PbSnS4 (P3m1) by PBE (remark: doubtful: it includes the strain energy of another functional's geometry) -> energy of formation -0.13 eV per atom
WSiC2 (P3m1) by r2SCAN -> density of states within about 0.2 eV of the Fermi level 0.249 states/eV per atom, mean Fermi velocity 4.857 10⁵ m/s
Sn2S3Se, 2D sheet, on the lattice of Mo2S3Se by PBEsol (remark: doubtful) -> work function 5.28 eV
Ni (Im-3m), at 2.5 GPa by PET-MAD-S 1.6 (machine-learned potential) -> volume 10.3 Å³ per atom [expt.: Ni (Fm-3m) at ambient pressure: volume 10.94 Å³/atom (293 K, diffraction)]
MnCuBaYO5 (P4mm) by CHGNet 0.3.0 (machine-learned potential) -> bulk modulus 103 GPa
Sn3Se5S, sheet, +1% biaxial strain in its plane by LDA -> mean electron mass 0.32 electron masses
Pt5Nd (P6/mmm) by PBEsol -> volume 18.0 Å³ per atom [expt.: volume 18.12 Å³/atom (diffraction)]
ZrPtSSe3, 2D sheet, -0.75% biaxial strain in its plane by PBEsol -> energy relative to the unstrained cell 1.227 meV/atom, mean in-plane stress, positive in tension -0.674 N/m